{"compound": "yttrium manganate (YMnO3)", "space_group": "P63cm", "system": "at 600 kelvin", "method": "r2SCAN+U", "lattice thermal conductivity [W/m·K]": 5.1, "isotopically pure lattice thermal conductivity [W/m·K]": 5.1, "κL at 100 nm grain size [W/m·K]": 3.7, "thermal diffusivity α (lattice only) [mm²/s]": 1.6, "constant-volume heat capacity [MJ/(m³ K)]": 3.11, "anharmonic phonon linewidth as a percentage of phonon frequency (weighted by heat capacity)": 5.3}
{"compound": "CdZnTe2", "space_group": "Cm", "system": "at 300 kelvin", "method": "r2SCAN+rVV10", "lattice thermal conductivity along the a axis [W/m·K]": 4.5, "κph ∥ b [W/m·K]": 5.1, "κ_lat (c axis) [W/m·K]": 4.9, "expt.": "Cd0.5Zn0.5Te (alloy, F-43m): thermal conductivity = 2.473 W/(m K) (295 K, photopyroelectric diffusivity and effusivity)"}
{"compound": "Ba2InSbO", "space_group": "P21/m", "system": "at 300 kelvin", "method": "r2SCAN+rVV10", "lattice thermal conductivity [W/m·K]": 2.2, "isotopically pure lattice thermal conductivity [W/m·K]": 2.2, "κL at 100 nm grain size [W/m·K]": 1.5, "thermal diffusivity α (lattice only) [mm²/s]": 1.7, "constant-volume heat capacity [MJ/(m³ K)]": 1.23, "anharmonic phonon linewidth as a percentage of phonon frequency (weighted by heat capacity)": 1.6}
{"compound": "MgNiSnO4", "space_group": "Imma", "system": "at 300 kelvin", "method": "r2SCAN+U", "lattice thermal conductivity along the a axis [W/m·K]": 25, "κph ∥ b [W/m·K]": 30, "κ_lat (c axis) [W/m·K]": 24}
{"compound": "Al3AsSe3", "space_group": "Cm", "system": "at 300 K", "method": "r2SCAN+rVV10", "lattice thermal conductivity along the a axis [W/m·K]": 8.8, "κph ∥ b [W/m·K]": 17, "κ_lat (c axis) [W/m·K]": 8.3}
{"compound": "InAlSb2", "space_group": "I-42d", "system": "at 600 K", "method": "r2SCAN+rVV10", "lattice thermal conductivity along the a axis [W/m·K]": 6.5, "κph ∥ b [W/m·K]": 6.5, "κ_lat (c axis) [W/m·K]": 5.9}
{"compound": "CaRh2B2", "space_group": "Fddd", "system": "at 600 kelvin", "method": "DFT (r2SCAN)", "remark": "metallic, and in good metals electrons carry most of the heat; by r2SCAN, their part is 19 W/(m K) at 300 K; the lattice part leaves out scattering by electrons, so may be too high", "lattice thermal conductivity [W/m·K]": 6.6, "isotopically pure lattice thermal conductivity [W/m·K]": 6.7, "κL at 100 nm grain size [W/m·K]": 4.9, "thermal diffusivity α (lattice only) [mm²/s]": 2.4, "constant-volume heat capacity [MJ/(m³ K)]": 2.71, "anharmonic phonon linewidth as a percentage of phonon frequency (weighted by heat capacity)": 2.5}
{"compound": "BaY6Si3B6O24F2", "space_group": "P3m1", "system": "at 600 kelvin", "method": "DFT (r2SCAN)", "lattice thermal conductivity [W/m·K]": 2.8, "isotopically pure lattice thermal conductivity [W/m·K]": 2.8, "κL at 100 nm grain size [W/m·K]": 2.4, "thermal diffusivity α (lattice only) [mm²/s]": 0.87, "constant-volume heat capacity [MJ/(m³ K)]": 3.25, "anharmonic phonon linewidth as a percentage of phonon frequency (weighted by heat capacity)": 3.0}
{"compound": "La3BeScS7", "space_group": "P63", "system": "at 300 kelvin", "method": "DFT (r2SCAN)", "lattice thermal conductivity [W/m·K]": 2.2, "isotopically pure lattice thermal conductivity [W/m·K]": 2.2, "κL at 100 nm grain size [W/m·K]": 1.6, "thermal diffusivity α (lattice only) [mm²/s]": 1.4, "constant-volume heat capacity [MJ/(m³ K)]": 1.61, "anharmonic phonon linewidth as a percentage of phonon frequency (weighted by heat capacity)": 1.9}
{"compound": "Ag6GeO4(SO4)", "space_group": "I41/amd", "system": "at 300 kelvin", "method": "DFT (r2SCAN)", "lattice thermal conductivity along the a axis [W/m·K]": 1.0, "κph ∥ b [W/m·K]": 1.0, "κ_lat (c axis) [W/m·K]": 1.1}
{"compound": "Cu2NiSiO5", "space_group": "C2/m", "system": "at 300 kelvin", "method": "r2SCAN+U", "lattice thermal conductivity [W/m·K]": 5.2, "isotopically pure lattice thermal conductivity [W/m·K]": 5.2, "κL at 100 nm grain size [W/m·K]": 3.2, "thermal diffusivity α (lattice only) [mm²/s]": 1.9, "constant-volume heat capacity [MJ/(m³ K)]": 2.67, "anharmonic phonon linewidth as a percentage of phonon frequency (weighted by heat capacity)": 2.9}
{"compound": "AuGaS2", "space_group": "Cc", "system": "at 300 K", "method": "DFT (r2SCAN)", "lattice thermal conductivity along the a axis [W/m·K]": 3.9, "κph ∥ b [W/m·K]": 1.8, "κ_lat (c axis) [W/m·K]": 2.2}
{"compound": "Rb2NaAlAs2", "space_group": "Ibam", "system": "at 300 K", "method": "r2SCAN+rVV10", "lattice thermal conductivity [W/m·K]": 2.1, "isotopically pure lattice thermal conductivity [W/m·K]": 2.1, "κL at 100 nm grain size [W/m·K]": 1.5, "thermal diffusivity α (lattice only) [mm²/s]": 1.5, "constant-volume heat capacity [MJ/(m³ K)]": 1.39, "anharmonic phonon linewidth as a percentage of phonon frequency (weighted by heat capacity)": 1.8}
{"compound": "Cu2CrS4", "space_group": "I-42m", "system": "at 600 kelvin", "method": "r2SCAN+rVV10", "lattice thermal conductivity [W/m·K]": 3.9, "isotopically pure lattice thermal conductivity [W/m·K]": 3.9, "κL at 100 nm grain size [W/m·K]": 2.9, "thermal diffusivity α (lattice only) [mm²/s]": 1.9, "constant-volume heat capacity [MJ/(m³ K)]": 2.06, "anharmonic phonon linewidth as a percentage of phonon frequency (weighted by heat capacity)": 3.3}
{"compound": "LaZrSbO6", "space_group": "P312", "system": "at 300 kelvin", "method": "DFT (r2SCAN)", "lattice thermal conductivity along the a axis [W/m·K]": 5.7, "κph ∥ b [W/m·K]": 5.7, "κ_lat (c axis) [W/m·K]": 4.4}
{"compound": "TaPd", "space_group": "P4/nmm", "system": "at 600 kelvin", "method": "DFT (r2SCAN)", "remark": "metallic, and in good metals electrons carry most of the heat; by r2SCAN, their part is 50 W/(m K) at 300 K; the lattice part leaves out scattering by electrons, so may be too high", "lattice thermal conductivity [W/m·K]": 7.7, "isotopically pure lattice thermal conductivity [W/m·K]": 7.7, "κL at 100 nm grain size [W/m·K]": 6.4, "thermal diffusivity α (lattice only) [mm²/s]": 3.1, "constant-volume heat capacity [MJ/(m³ K)]": 2.50, "anharmonic phonon linewidth as a percentage of phonon frequency (weighted by heat capacity)": 1.4}